Computed values

Compound	Symmetry	System	expt.	Functional	Atomic volume [Å3/atom]
HfZrMo4	F-43m	at 5 GPa	-	MACE-MPA-0 (machine-learned potential)	17.6
Si3GeSn2	Imm2	-	-	MACE-MPA-0 (machine-learned potential)	25.2
Ga1 N3 Sc1 Y1	P3m1	-	-	PBE	12.0
ordered Ge0.5Si2Sn0.5C2	P3m1	at 2 gigapascals	-	rev-vdW-DF2	13.1
Cd1 S1 Se1 Sn1	R3m	-	-	LDA	22.6
calcite-type GaBO3	-	-0.5% axial strain in the [1-100] direction	unstrained GaBO3 (R-3c): volume = 8.53 Å³/atom (100 K, diffraction)	PET-OMAD-S (machine-learned potential)	8.6
ordered ZnS0.2Te0.8	R3m	-	-	PBEsol	26.2
Zn4TeSe3	P-43m	-	-	Stillinger-Weber (force field)	24.3